In experiments on MgZnO2 (alloy, P63mc), the band gap is 4.5 eV (film). HSE06 gives MgZnO2 (Pna2_1) a calculated least direct gap of 3.89 eV.
HSE06 predicts that Ba6ZnSn3Nb2O18 (I4/mmm) has a calculated least direct gap of 3.52 eV and a calculated band gap with spin-orbit coupling of 3.52 eV.